DFT results

Crystal, Space group, Theory, MLIP-predicted bulk modulus (Reuss average) at 300 K [GPa], experimental value
CaAuAs, P-62m, "PET-OMAD, Reuss's bound at 300 K (on a structure that the potential relaxed and DFT didn't)", 87, -
tetragonal YRuSi3, #107, "PET-OMat, Reuss's bound at 300 K (on a structure that the potential relaxed and DFT didn't)", 115, -
tetragonal BaRh2Si2, #139, "PET-OMAD, Reuss's bound at 300 K (on a structure that the potential relaxed and DFT didn't)", 63, -
cubic Y4Sn3, #220, "a learned potential, Reuss's bound at 300 K, on a structure that the potential relaxed and DFT didn't", 66.3, -
tetragonal LaZnPO, #129, "PET-MAD, Reuss's bound at 300 K (on a structure that the potential relaxed and DFT didn't)", 73, -
hexagonal Ti3W2Ga3H, #193, "a learned potential, Reuss's bound at 300 K, on a structure that the potential relaxed and DFT didn't", 163.7, -
rhombohedral Li4ZnP2, #166, "a learned potential, Reuss's bound at 300 K, on a structure that the potential relaxed and DFT didn't", 49.2, -
MnWO4, P2/c, "a learned potential, Reuss's bound at 300 K, on a structure that the potential relaxed and DFT didn't", 136.4, "bulk modulus = 131 GPa (single crystal, high-pressure single-crystal diffraction of Macavei and Schulz)"
hexagonal HfTi4Ta, #191, "PET-OMAD, Reuss's bound at 300 K (on a structure that the potential relaxed and DFT didn't)", 113, -
HfOs2P2, P-3m1, "PET-OMAD, Reuss's bound at 300 K, on a structure that the potential relaxed and DFT didn't", 207.3, -
hexagonal Zr5Bi3P, #193, "a learned potential, Reuss's bound at 300 K, on a structure that the potential relaxed and DFT didn't", 106.6, -
orthorhombic ScGa2, #74, "a learned potential, Reuss's bound at 300 K, on a structure that the potential relaxed and DFT didn't", 78.8, -
Zr3N, P63/mmc, "PET-OMAD, Reuss's bound at 300 K (on a structure that the potential relaxed and DFT didn't)", 112, -
Pd5Ga3, Cmmm, "a learned potential, Reuss's bound at 300 K, on a structure that the potential relaxed and DFT didn't", 161.2, -
Ni4AlB4, Immm, "a learned potential, Reuss's bound at 300 K, on a structure that the potential relaxed and DFT didn't", 207.6, -
Li3PdAg2, P-3m1, "a learned potential, Reuss's bound at 300 K, on a structure that the potential relaxed and DFT didn't", 49.4, -
orthorhombic Cu2In3Pb, #51, "a learned potential, Reuss's bound at 300 K, on a structure that the potential relaxed and DFT didn't", 59.8, -
rhombohedral NiF3, #148, "a learned potential, Reuss's bound at 300 K, on a structure that the potential relaxed and DFT didn't", 48.5, -
tetragonal PrAgSb2, #129, "a learned potential, Reuss's bound at 300 K, on a structure that the potential relaxed and DFT didn't", 69, -
AgCd, Pnma, "PET-OMat, Reuss's bound at 300 K (on a structure that the potential relaxed and DFT didn't)", 66, -
orthorhombic Na2AuBi, #63, "PET-OMAD, Reuss's bound at 300 K (on a structure that the potential relaxed and DFT didn't)", 18, -
Sc3SnB, Pm-3m, "a learned potential, Reuss's bound at 300 K, on a structure that the potential relaxed and DFT didn't", 86, -
trigonal AlSiCN, #156, "a learned potential, Reuss's bound at 300 K, on a structure that the potential relaxed and DFT didn't", 211.4, -
HfNb4SnC4, R-3m, "PET-OMAD, Reuss's bound at 300 K (on a structure that the potential relaxed and DFT didn't)", 196, -